Computed values

ordered In0.75Al0.25P0.5As0.5 (Cm)
functional: GW (G0W0@HSE06)
calculated band gap: 1.52 eV

Co1 Fe3 Ni2 (C2/m)
functional: DFT (LDA)
net magnetic moment: 1.55 μB/atom

Au1 Pt7 (Fm-3m)
functional: N12
lowest optical phonon at the zone centre (negative if imaginary): 79.34 cm⁻¹

Rh1 Si1 Zr1 (Pnma)
functional: PET-OMAD-S (machine-learned potential)
bulk modulus: 169 GPa

CrB-type NbB (Cmcm), +4.5% shear strain between [001] and [010]
functional: DFT-r2SCAN
calculated band gap: 0.00 eV
measured: unstrained NbB (B_f, Cmcm): band gap 0 eV (a metal, no gap)

O9 Y1 Zr4 (P1), pressure: 2.5 GPa
functional: DFT-PBEsol
lowest optical phonon at the zone centre (negative if imaginary): 103.4 cm⁻¹

N1 V3 (P6_322)
functional: DFT-HSE06
lowest optical phonon at the zone centre (negative if imaginary): -85.68 cm⁻¹

Fe1 Nb5 (P4/mmm), (001) plane strained biaxially by +1.6%
functional: PBEsol+DMFT
largest lasting moment of a d shell in the paramagnet: 0.753 μB
largest instantaneous moment of a d shell: 1.985 μB
mass enhancement of the quasiparticles: 1.431

Ag1 Ba2 Cu3 O4 (C2/m), pressure: 3 GPa
functional: PET-OMat-S (machine-learned potential)
lowest optical phonon at the zone centre (negative if imaginary): 29.54 cm⁻¹

beta-MoB (Cmcm), +1.6% biaxial strain in the (001) plane, other dimensions held
functional: rev-vdW-DF2
density of states within about 0.2 eV of the Fermi level: 0.494 states/eV per atom
mean Fermi velocity: 5.500 10⁵ m/s
energy relative to the unstrained cell: 11.36 meV/atom
mean in-plane stress, positive in tension: 10.80 GPa

AgAlTe2 (P3m1)
functional: PET-OMAD-S (machine-learned potential)
volume: 26.2 Å³/atom
measured: AgAlTe2 (I-42d): volume 29.31 Å³/atom (diffraction)

Al2 As1 Cu1 S2 (I-4m2)
functional: DFT-HSE06
lowest optical phonon at the zone centre (negative if imaginary): 80.31 cm⁻¹

Au2 Cu3 In1 (P-62m)
functional: HISS
density of states within about 0.2 eV of the Fermi level: 0.260 states/eV per atom

Hg2 O1 Te1 (I-42d)
functional: r2SCAN+D3(BJ)
formation energy: -0.16 eV/atom

C1 Si5 (Imm2)
functional: SCAN+rVV10
density of states within about 0.2 eV of the Fermi level: 0.044 states/eV per atom

Pd1 Sn2 (Fm-3m), -1.5% uniaxial deformation along [001]
functional: DFT-r2SCAN
density of states within about 0.2 eV of the Fermi level: 0.356 states/eV per atom
mean Fermi velocity: 10.17 10⁵ m/s
energy relative to the unstrained cell: 0.717 meV/atom
uniaxial stress, positive in tension: -0.831 GPa